First-principles data

Experiment gives Sb2Se3 (Pnma) a highest zone-centre phonon of 213 cm⁻¹ (at 300 K, by Raman spectroscopy, on a single crystal). At the r2SCAN+rVV10 level, Sb2Se3 in P63mc, no. 186 (remark: without LO-TO splitting) shows a highest phonon wavenumber at q = 0 (without LO–TO splitting) of 246 1/cm.
According to r2SCAN+rVV10, SnPb2BrF5 in P4mm, no. 99 has a total magnetic moment per atom of 0.00 Bohr magnetons per atom.
According to r2SCAN meta-GGA, Tl2PdLi in P4/mmm, no. 123 has an average volume per atom of 19.8 A^3/atom.
At the DFT (PBEsol) level, SmZn in Pm-3m shows a thermal pressure coefficient at 300 K (PBEsol) of 2.38 MPa/K and a magnitude of (∂P/∂T)_V at 300 K from PBEsol of 2.38 MPa/K.
At the HSE06+D3 level, Li6NI3 in R-3 shows a total magnetic moment per atom of 0.00 Bohr magnetons per atom.
Measurements on SnAs (Fm-3m) find a superconducting temperature of 3.65 K. According to isotropic Eliashberg theory in r2SCAN, NaCl-type SnAs has an isotropic Migdal–Eliashberg critical temperature of 1.6 K.
At the r2SCAN+rVV10 level, ScTlTe2 in R-3m, no. 166 shows a crystal density of 6.73 g/cm^3, an energy relative to the most stable decomposition products of -57 meV per atom and a crystal binding energy relative to isolated atoms of 3.97 eV per atom.
At the linear response in PBEsol level, Be3K2As3 in P-62m, no. 189 shows a λe-ph of 0.65.
At the r2SCAN, of the electrons alone, at long wavelengths level, GaCuSi2As4 in I-4, no. 82 shows a Δn of 0.053 and a refraction index of 3.650.
According to linear response in r2SCAN, AlLi3 in I4/mmm, no. 139 has an e-ph coupling parameter λ from the r²SCAN meta-GGA of 0.53.
At the r2SCAN+rVV10 level, L21 GaHfPd2 shows an enthalpy of formation of -0.76 eV per atom.
According to r2SCAN, from the optical spectrum, Li2AgSn2 in I41/amd has an ωp,intra of 5.58 eV.
According to r2SCAN meta-GGA, NaRbSiO3 in P21, no. 4 (remark: without LO-TO splitting) has a highest phonon wavenumber at q = 0 (without LO–TO splitting) of 1095 1/cm.
According to r2SCAN meta-GGA, Cu4NiLu in F-43m, no. 216 has an average volume per atom of 13.4 A^3/atom.
According to r2SCAN meta-GGA, In2Ni3S2 shandite has a ρph(300 K) along the best-conducting direction (r2SCAN) of 20.58 uOhm cm, a resistivity ratio of the least conductive to the most conductive direction at the r2SCAN level of 2.27, an electrical resistivity due to phonon scattering at 77 K, calculated with Ziman's formula and the r2SCAN functional of 3.79 uOhm cm, a temperature coefficient of the phonon-limited resistivity at 300 K in r2SCAN of 0.38 % per K, a Drude transport lifetime τtr at T = 300 K of 18.3 fs and a r2SCAN plasma frequency of 3.25 eV.
At the PBEsol, from the optical spectrum level, In2Te in P4/nmm, no. 129 (wavelength: 800, thickness: 10) shows an ωp,intra of 3.92 eV.